Computed values

Formula & Space group & Theory & Magnetic moment per atom [Bohr magnetons per atom] & experimental value \\
\hline
CsTiSe$_2$ & #15 & r²SCAN+rVV10 & 0.00 & - \\
Y$_2$Te & #62 & r²SCAN+rVV10 & 0.17 & - \\
GdNiSi$_2$ & #63 & DFT (r2SCAN) & 0.00 & - \\
Rb$_2$ReI$_2$Cl$_4$ & #12 & r²SCAN+rVV10 & 0.00 & - \\
Ni$_2$Pt$_3$Cu & #123 & DFT (r2SCAN) & 0.49 & - \\
MnAuSn & #216 & DFT (r2SCAN) & 1.40 & saturation moment per atom 1.267 μB (saturation magnetisation) \\
GdRhTe & #216 & DFT (r2SCAN) & 2.33 & - \\
TlMn$_2$InCl$_6$ & #15 & r²SCAN+U+rVV10 & 0.00 & - \\
CoNiRh & #107 & DFT (r2SCAN) & 1.22 & - \\
InGa4S7 & Pmn21 & r²SCAN+rVV10 & 0.00 & - \\
WFeAl & #107 & DFT (r2SCAN) & 0.00 & - \\
Pt2MnGe & Cmcm & DFT (r2SCAN) & 1.07 & - \\